DFT results

Task: estimate the DFT (LDA) result for CsCl-type AlRu (-3% uniaxial strain along [111]).
Answer: lowest optical-branch frequency at the BZ center (negative for an imaginary mode) 311.3 1/cm

Q: What does PET-OMAD-S (machine-learned potential) give for Sr$_{6}$N$_{2}$BiAs [Fm$\bar{3}$m, #225] (on the lattice of Sr6N2BiSb)?
A: The lowest optical-branch frequency at the BZ center (negative for an imaginary mode) is -26.97 1/cm.

Task: estimate the PET-OMAD-S (machine-learned potential) result for TaVN [P3m1, #156].
Answer: lowest optical-branch frequency at the BZ center (negative for an imaginary mode) 135.5 1/cm

Task: estimate the PET-OMat-S (machine-learned potential) result for TiCo [Pm$\bar{3}$m, #221] (+0.75% biaxial strain in the (001) plane).
Answer: lowest optical-branch frequency at the BZ center (negative for an imaginary mode) 214.3 1/cm

Task: estimate the DFT (LDA) result for fluorite-type nickel disilicide.
Answer: lowest optical-branch frequency at the BZ center (negative for an imaginary mode) 314.2 1/cm

Q: What does PET-OMat-S+D3(BJ) (machine-learned potential) give for Cd$_{4}$SnS$_{6}$ [Cc, #9]?
A: The lowest optical-branch frequency at the BZ center (negative for an imaginary mode) is 30.70 1/cm.

Task: estimate the MACE-MPA-0 (machine-learned potential) result for HgZn5S3Se3 [P3m1].
Answer: lowest optical-branch frequency at the BZ center (negative for an imaginary mode) 26.98 1/cm

Task: estimate the PET-OMat-S+D3(BJ) (machine-learned potential) result for Mg3Zn3STe5 [P3m1].
Answer: lowest optical-branch frequency at the BZ center (negative for an imaginary mode) 20.51 1/cm

Task: estimate the DFT-PBEsol result for Cs$_{2}$FCl [R$\bar{3}$m, #166] (+2.4% biaxial strain in the (0001) plane, other dimensions held).
Answer: lowest optical-branch frequency at the BZ center (negative for an imaginary mode) 41.37 1/cm

Task: estimate the DFT-PBEsol result for MoSi2-type Hf$_{2}$Cu (+1.6% biaxial strain in the (001) plane).
Answer: lowest optical-branch frequency at the BZ center (negative for an imaginary mode) 125.2 1/cm

Task: estimate the EAM (force field) result for Fe$_{8}$Co$_{5}$Pd$_{3}$ [Cmm2, #35] (remark: doubtful: it relaxed to a cell whose proportions differ from the given one's by over 8%).
Answer: lowest optical-branch frequency at the BZ center (negative for an imaginary mode) 55.87 1/cm

Q: What does rev-vdW-DF2 give for PtPdSi [F$\bar{4}$3m, #216] (+3% uniaxial strain along [001]) (remark: doubtful: differences from other cells or methods may come from unequal k-meshes, smearings or other settings)?
A: The lowest optical-branch frequency at the BZ center (negative for an imaginary mode) is 155.8 1/cm.

Task: estimate the DFT-PBE result for WC-type niobium nitride.
Answer: lowest optical-branch frequency at the BZ center (negative for an imaginary mode) 510.0 1/cm

Q: What does MACE-MPA-0+D3(BJ) (machine-learned potential) give for antiperovskite Ti$_{3}$AlN?
A: The lowest optical-branch frequency at the BZ center (negative for an imaginary mode) is 208.3 1/cm.

In the lab, Ga2O3 (C2/m) shows an electronic permittivity of 3.7 (from n squared) and a refractive index of 1.93.
Q: What does DFT-PBEsol give for monoclinic gallium oxide?
A: The lowest optical-branch frequency at the BZ center (negative for an imaginary mode) is 105.6 1/cm, the relative permittivity ε$_{r}$ (electronic contribution, averaged over directions) is 4.122 and the static refractive index n(0) averaged over directions is 2.030.

Q: What does SevenNet-0 (machine-learned potential) give for LiInTi$_{2}$O$_{6}$ [R3, #146]?
A: The lowest optical-branch frequency at the BZ center (negative for an imaginary mode) is 164.1 1/cm.

Q: What does PET-MAD-S 1.6 (machine-learned potential) give for PbHgSeTe [R3m, #160]?
A: The lowest optical-branch frequency at the BZ center (negative for an imaginary mode) is 42.52 1/cm.

Q: What does EAM (force field) give for β-Ti$_{3}$Au?
A: The lowest optical-branch frequency at the BZ center (negative for an imaginary mode) is 55.65 1/cm.

Task: estimate the vdW-DF-C09 result for 1T-titanium diselenide (at 4 GPa).
Answer: lowest optical-branch frequency at the BZ center (negative for an imaginary mode) 143.6 1/cm

Task: estimate the PET-MAD-S 1.6 (machine-learned potential) result for GaAl$_{5}$P$_{3}$As$_{3}$ [Cm, #8].
Answer: lowest optical-branch frequency at the BZ center (negative for an imaginary mode) 65.36 1/cm

Q: What does EAM (force field) give for Fe3Cu5 [P4mm]?
A: The lowest optical-branch frequency at the BZ center (negative for an imaginary mode) is 118.7 1/cm.

Q: What does DFT-PBE give for NaZnAs [P4/nmm, #129]?
A: The lowest optical-branch frequency at the BZ center (negative for an imaginary mode) is 57.15 1/cm.

Q: What does SevenNet-l3i5 (machine-learned potential) give for IrNiGeSi [Pmn2$_{1}$, #31]?
A: The lowest optical-branch frequency at the BZ center (negative for an imaginary mode) is 76.72 1/cm.

Q: What does r2SCAN+D3(BJ) give for Nb$_{3}$VC$_{2}$ [P3m1, #156]?
A: The lowest optical-branch frequency at the BZ center (negative for an imaginary mode) is 82.60 1/cm.

Task: estimate the PET-OMat-S (machine-learned potential) result for Sn$_{5}$C$_{4}$Ge [Imm2, #44].
Answer: lowest optical-branch frequency at the BZ center (negative for an imaginary mode) 64.95 1/cm

Task: estimate the PET-OMat-S (machine-learned potential) result for CdGeNP [P3m1].
Answer: lowest optical-branch frequency at the BZ center (negative for an imaginary mode) 73.67 1/cm

Experiment gives unstrained NaSbO3 (R-3) a refractive index of 1.75 (powder, commercial grade, about 95% pure) and a size of the birefringence of 0.21 (at 589 nm, optically negative, rotary compensator).
Q: What does DFT-PBE give for ilmenite NaSbO3 [R-3] (-1.2% biaxial strain in the (0001) plane)?
A: The lowest optical-branch frequency at the BZ center (negative for an imaginary mode) is 148.3 1/cm, the relative permittivity ε$_{r}$ (electronic contribution, averaged over directions) is 3.259, the static refractive index n(0) averaged over directions is 1.805 and the birefringence (n$_{e}$ − n$_{o}$) is -0.225.

Task: estimate the DFT-PBEsol result for PbGe$_{2}$SiO$_{8}$ [Cmmm, #65] (on the lattice of SnGe2SiO8).
Answer: lowest optical-branch frequency at the BZ center (negative for an imaginary mode) 87.30 1/cm

Task: estimate the PET-MAD-S 1.6 (machine-learned potential) result for cryolite-type Na3LuF6 [P21/c].
Answer: lowest optical-branch frequency at the BZ center (negative for an imaginary mode) -55.55 1/cm

Task: estimate the PET-MAD-S 1.6 (machine-learned potential) result for B3 aluminum antimonide (+1.6% uniaxial strain along [110]).
Answer: lowest optical-branch frequency at the BZ center (negative for an imaginary mode) 299.8 1/cm

Task: estimate the PET-OMat-S (machine-learned potential) result for HfSiC2 [R3m].
Answer: lowest optical-branch frequency at the BZ center (negative for an imaginary mode) 127.8 1/cm

Q: What does DFT-PBEsol give for NaTaN$_{2}$ [R$\bar{3}$m, #166] (+3% biaxial strain in the (0001) plane)?
A: The lowest optical-branch frequency at the BZ center (negative for an imaginary mode) is -127.4 1/cm, the relative permittivity ε$_{r}$ (electronic contribution, averaged over directions) is 9.169 and the static refractive index n(0) averaged over directions is 3.028.